First-principles data

Within r2SCAN+D4, Bi2 Ge3 Se6 (P21, No. 4) is found to have a calculated band gap of 0.00 eV.

Cd4AsPI2 (Pc) was studied in r2SCAN+rVV10, where its calculated band gap equals 1.39 eV.

Within DD-r2SCANH, pyrite FeS2 (Pa-3) is found to have a calculated band gap of 1.51 eV.

Within r2SCAN+rVV10, Ac1 As1 (Fm-3m, No. 225) is found to have a calculated band gap of 0.29 eV.

S1 Te8 (C2, No. 5) was studied in DFT-HSE06, where its calculated band gap equals 1.02 eV.

Al1 F6 In1 (P312, No. 149) was studied in DD-r2SCANH with spin-orbit coupling, where its calculated band gap equals 11.21 eV.

Within DFT-r2SCAN, Ba3 Na1 Pd3 Si20 (Pm-3n, No. 223) is found to have a calculated band gap of 0.00 eV.

Within DFT-HSE06, HfGeCl6 (R3) is found to have a calculated band gap of 4.45 eV.

Within DFT-HSE06, LiYMg18Se20 (P3m1) is found to have a calculated band gap of 0.15 eV.

When P4 Th3 (I-43d) is measured, the band gap is 0.44 eV (experimental value quoted from Schoenes et al.). Within DFT-HSE06, P4 Th3 (I-43d, No. 220) is found to have a calculated band gap of 0.64 eV.

Within DD-r2SCANH with spin-orbit coupling, Be2 Ge1 S4 (I-4, No. 82) is found to have a calculated band gap of 3.33 eV.

BiRh3O6 (C2/m) was studied in DFT-HSE06, where its calculated band gap equals 2.32 eV.

C5 Mo1 Re1 W3 (Pm, No. 6) was studied in DFT-r2SCAN, where its calculated band gap equals 0.00 eV.

Within DFT-HSE06, La2 O11 Ti4 (P31c, No. 159) is found to have a calculated band gap of 3.95 eV.

Within DFT-HSE06, Cu1 Li2 Ta1 Te4 (P-42m, No. 111) is found to have a calculated band gap of 2.06 eV.

As measured, Be3 N2 (Ia-3) has a band gap of 3.8 eV (film, ellipsometry). Within DFT-HSE06, Be3 N2 (R3m, No. 160) is found to have a calculated band gap of 4.03 eV.

Within DFT-HSE06, Cu2 Se1 Si1 Te2 (Cmc21, No. 36) is found to have a calculated band gap of 1.01 eV.

NaTlCl2 (R-3m) was studied in DFT-HSE06, where its calculated band gap equals 3.82 eV.

In the lab, K0.5Bi0.5TiO3 (alloy, P4mm) shows an optical gap of 3.01 eV (ceramic, direct, UV-visible). Bi1 K1 O6 Ti2 (R3, No. 146) was studied in DFT-HSE06, where its calculated band gap equals 4.11 eV.

As2 Se2 Si1 Zn3 (P-4m2, No. 115) was studied in DFT-HSE06, where its calculated band gap equals 1.33 eV.

Ag2 Mg1 S4 Si1 (I-4, No. 82) was studied in HSE06+D3, where its calculated band gap equals 3.07 eV.

Within DFT-HSE06, Ag2 B1 In1 Te4 (I-4, No. 82) is found to have a calculated band gap of 1.48 eV.

Al4 Ga3 I16 Tl1 (P1, No. 1) was studied in DFT-HSE06, where its calculated band gap equals 4.02 eV.

Pt2VO6 (C2/m) was studied in r2SCAN+U, where its calculated band gap equals 0.24 eV.

In1 O4 W1 (Cmmm, No. 65) was studied in r2SCAN+U, where its calculated band gap equals 2.06 eV.

Within r2SCAN+U, NiPdO2 (I4122) is found to have a calculated band gap of 1.41 eV.

B4 Bi1 Hf4 S1 (P-6m2, No. 187) was studied in DFT-r2SCAN, where its calculated band gap equals 0.00 eV.

CsMnBi (P4/nmm) was studied in DFT-HSE06, where its calculated band gap equals 1.27 eV.

Tl3InSb2Te2Se4 (P-3m1) was studied in r2SCANh, where its calculated band gap equals 0.69 eV.

Within rev-vdW-DF2, Ag1 Te4 (R-3m, No. 166) is found to have a calculated band gap of 0.00 eV.

Ba1 Ca3 Se4 (R-3m, No. 166) was studied in DFT-HSE06, where its calculated band gap equals 2.66 eV.

Hf1 Li2 P2 (P-3m1, No. 164) was studied in DFT-HSE06, where its calculated band gap equals 0.13 eV.